PBEsol predicts that the AsCrP (1 0 0) surface [#12] (d_slab = 3.6 Å) (remark: doubtful) has an electronic DOS in a window of about ±0.2 eV centered on the Fermi energy of 0.823 states/eV per atom. PBEsol gives fluorite-type AuIn2 (remark: doubtful) an electronic DOS in a window of about ±0.4 eV centered on the Fermi energy of 0.316 states/eV per atom. PET-OMat-S (machine-learned potential) gives NbS2Se2Te4W3 [#6] (remark: doubtful: it includes the strain energy of another functional's geometry) a ΔE_f of -0.41 eV atom⁻¹. r2SCAN predicts that a neutral Si vacancy (V_Si) in C2GeSi2Sn [#119] (30-atom host supercell, chemical potentials taken from the elemental phases) has an E_f of 0.83 eV. PBE+D3 gives the AsIn3PSb (11-20) surface [#156] (d_slab = 4.4 Å) an ionization potential (IP) of 4.98 eV. r2SCAN predicts that the BiP2SnSr2 (1 1 0) surface [#99] (d_slab = 9.4 Å) has a surface energy σ of 0.42 J m⁻². r2SCAN predicts that a neutral Ge vacancy (V_Ge) in cubic dicalcium germanide (48-site supercell) (remark: doubtful: the moment doesn't fit the electron count, so bands are partly filled on this k-mesh) has a calculated max. energy gap near E_F of 0.487 eV and a calculated energy of the lowest unoccupied state relative to the highest occupied state of 0.000 eV. PBE+D3 gives o-silicon phosphide a calculated E_g (direct) of 1.211 eV. In experiments on it, the band gap is 1.71 eV. LDA predicts that the (001) surface of CaMoO4 [I41/a] (5.5 Å film) has a calculated E_g (direct) of 3.675 eV. Measurements on bulk CaMoO4 (tetragonal scheelite, I41/a) find a band gap of 4.5 eV (single crystal, optical absorption). PBEsol predicts that the CuKS2 (1 0 0) surface [#63] (d_slab = 5.4 Å) has an ionization potential (IP) of 4.50 eV. LDA gives a substitutional Bi impurity at the Sn site (Bi_Sn) in CdSb2Sn [#160] (1/7 substitution) an electronic DOS in a window of about ±0.4 eV centered on the Fermi energy of 0.267 states/eV per atom. SevenNet-0 (machine-learned potential) gives Cd5S2Se2Te [I-4m2] (remark: without LO-TO splitting) a highest Γ-point phonon frequency of 241 cm^-1. revPBE gives the β-molybdenum disilicide (0001) surface [#180] (d_slab = 11.0 Å) (remark: doubtful: it includes the strain energy of another functional's geometry) a surface energy σ of 1.90 J m⁻². revTPSS predicts that a sheet of MoSeTe [P-3m1] (2 layers) has an ionization potential (IP) of 4.25 eV. PBEsol predicts that IrO4W [#14] (remark: doubtful) has an electronic DOS in a window of about ±0.4 eV centered on the Fermi energy of 0.478 states/eV per atom. rev-vdW-DF2 gives a substitutional Sb impurity at the Se site (Sb_Se) in Fe2SSe [#129] (doped with 12.5% antimony and biaxially strained by +1.5% in the (001) plane) (remark: doubtful) an a of 3.654 Å, a cell length c of 10.44 Å, a mean dopant-site bond length (CN = 4) of 2.513 Å and a change in cell volume per atom of 1.371 %.